DFT results

Compound  Symmetry  System  Theory  Remark  Formation energy [eV/atom]  measured
ZrTaTi2Si4  Pmmm  -  PET-OMAD-S (machine-learned potential)  -  -0.5  -
Tl2As2HfS6  P-3  -  PBE  -  -0.6  -
ordered Sc0.5Ga0.5N  R-3m  -  BLYP  doubtful: it includes the strain energy of another functional's geometry  -0.8  -
HfN  P63/mmc  -  MS2  -  -1.8  HfN (cubic, Fm-3m): formation enthalpy = -88.24 kcal/mol
C15 ZrFe2  -  -  RPBE  doubtful: it includes the strain energy of another functional's geometry  -0.2  formation enthalpy = -75 kJ/mol, or -0.259 eV per atom (give or take 0.021, at 298 K, from a review of thermodynamic studies)
Ga2AlAsSb2  P3m1  -  PBEsol  doubtful: it includes the strain energy of another functional's geometry  -0.2  -
FePt  Pm-3m  -  r²SCAN  not the ground state  -0.2  FePt (P4/mmm): formation enthalpy = -46 kJ/mol (high-temperature direct synthesis calorimetry)
SnZnSe2  R-3m  -  MS2  doubtful: it includes the strain energy of another functional's geometry  -0.4  -
cubic HfO2  Fm-3m  -  r²SCAN  doubtful  -3.8  HfO2 (P21/c): formation enthalpy = -1117 kJ/mol, or -3.859 eV/atom (298 K)
W4S5Se3  Pm  Pm order with 25% unlike pairs  r2SCAN+rVV10  doubtful: it includes the strain energy of another functional's geometry  -0.8  -
In2BAlN4  Pm  -  PET-OMAD-S (machine-learned potential)  -  -0.3  -
Na5LiTe6  P-62m  -  PET-OMat-S (machine-learned potential)  -  -0.7  -
PbCd4Te5  C2/m  -  PBEsol  -  -0.3  -
InAlO3  R3m  -  r²SCAN  doubtful: it includes the strain energy of another functional's geometry  -2.6  -
Sr2SnTiO6  P4/mmm  started as P4mm  PBEsol  -  -2.8  -
ordered Ba0.5Sr0.5RuO3  Imm2  -  AM05  doubtful: it includes the strain energy of another functional's geometry  -1.9  -
IrNiCu  P3m1  -  MACE-MPA-0 (machine-learned potential)  -  0.1  -
SnSi3CGe3  R3m  -  r²SCAN  -  0.3  -
In2GaAsSb2  Pm  -  PBE  -  -0.2  -
GaPS2Te2  C2  -  LDA  doubtful: it includes the strain energy of another functional's geometry  -0.2  -
A15 V3Ga  Pm-3n  -  SCAN  doubtful: it includes the strain energy of another functional's geometry  -0.3  -
Ga3AlO6  R-3  -  MACE-MPA-0 (machine-learned potential)  -  -2.3  -
ordered ZnGa0.5In1.5O4  R-3m  -  MACE-MPA-0 (machine-learned potential)  -  -1.7  -
CuHgCl4  P-4m2  -  PBEsol+D3(BJ)  doubtful: it includes the strain energy of another functional's geometry  -0.6  -
Y2BiP3  P-6m2  -  PBEsol  -  -0.9  -
LaY2GaO6  P3m1  -  PBEsol  -  -3.0  -
ordered ZrSi1.5Ge0.5C2  R3m  -  PET-MAD-S 1.6 (machine-learned potential)  doubtful: it includes the strain energy of another functional's geometry  -0.1  -
Sr6GaN5  P63/mcm  -  PBEsol  -  -0.7  -
Mg4Zn3O7  R-3m  -  PBE  -  -2.1  -
MoReS4  P-6m2  -  PBEsol  doubtful: it includes the strain energy of another functional's geometry  -0.7  -
AuCuSnBi  P3m1  -  r²SCAN  -  0.0  -
GaBP2  P3m1  -  MACE-MPA-0 (machine-learned potential)  -  -0.1  -